- orthorhombic Al₃As₂Sb in Imm2, +2% uniaxial strain parallel to [010]: r2SCAN calculated VBM–CBM gap 1.27 eV
- orthorhombic tridymite (SiO₂) in C222₁: HSE06@PBE calculated VBM–CBM gap 7.34 eV; vs measured: SiO2 (phase not stated): band gap = 9.0 eV (300 K)
- trigonal ordered ZnS₀.₅Se₀.₅ in P3m1: PBEsol+U calculated VBM–CBM gap 1.92 eV
- rhombohedral yttrium lead titanium oxide (Y₂PbTiO₆) in R32: PW91 calculated VBM–CBM gap 1.43 eV
- antifluorite Na2Se in Fm-3m: HSE06@PBE calculated VBM–CBM gap 2.85 eV
- YScAl2O6 in P-3m1, -1.2% biaxial strain in the (10-10) plane: PBEsol calculated VBM–CBM gap 3.92 eV
- trigonal ordered In₀.₁₂₅Ga₀.₈₇₅Se in P3m1, sheared by +3.6% between the [1-100] and [0001] axes: HSE06@PBE calculated VBM–CBM gap 1.51 eV
- orthorhombic titanium vanadium phosphide (TiVP₂) in Imm2, +2.4% biaxial strain parallel to (010): PBEsol calculated VBM–CBM gap 0.00 eV
- orthorhombic YAg₂Te₂F in Cmmm: MS2 calculated VBM–CBM gap 0.00 eV
- rhombohedral cobalt nickel silicide (CoNi₄Si₁₀) in R-3m, -3% uniaxial strain parallel to [0001]: r2SCAN calculated VBM–CBM gap 0.00 eV
- tetragonal lead hafnium titanium oxide (Pb₂HfTiO₆) in P4mm: rev-vdW-DF2 calculated VBM–CBM gap 2.49 eV
- GeInGa3Te7 in P3m1: rev-vdW-DF2 calculated VBM–CBM gap 0.00 eV
- Ba2ZrTiO6 in Pmm2, at 2 GPa: PBEsol calculated VBM–CBM gap 2.35 eV; vs measured: Ba2ZrTiO6 (alloy, Pm-3m) at ambient pressure: band gap = 3.3 eV (diffuse reflectance)
- rhombohedral Ti₄CN₃ in R-3m, +0.75% biaxial strain parallel to (0001): PBEsol calculated VBM–CBM gap 0.00 eV
- hexagonal CaSeO₄ in P6₂22: PW91 calculated VBM–CBM gap 3.92 eV
- ordered InTe₀.₅Se₀.₅, nanosheet, both in-plane lattice constants changed by -1%: HSE06@PBE calculated VBM–CBM gap 1.70 eV
- cubic Co₂BeGa intermetallic in Fm-3m: PBEsol calculated VBM–CBM gap 0.00 eV
- trigonal Nb₃Ti₃C₄Si₂ in P3m1: AM05 calculated VBM–CBM gap 0.00 eV
- monoclinic barium strontium tin oxide (Ba₂SrSn₃O₉) in Pm, lattice parameters set to Ba₂SrTi₃O₉ values: HSEsol calculated VBM–CBM gap 3.29 eV
- rhombohedral ordered InP₀.₅Sb₀.₅ in R3m, sheared by +4.5% between the [1-100] and [11-20] axes: r2SCAN calculated VBM–CBM gap 0.00 eV
- orthorhombic tin hafnium oxide (SnHf₃O₈) in Immm, lattice parameters set to SnGe₃O₈ values: LAK calculated VBM–CBM gap 4.76 eV
- In2GaAlSe6 in P-6m2: PBE+D3(BJ) calculated VBM–CBM gap 0.00 eV
- rhombohedral LiHV₂O₆ in R3, under 1.5 GPa pressure: PBE calculated VBM–CBM gap 2.04 eV
- trigonal TiSiC₂ in P3m1, under 3 GPa pressure: LDA calculated VBM–CBM gap 1.08 eV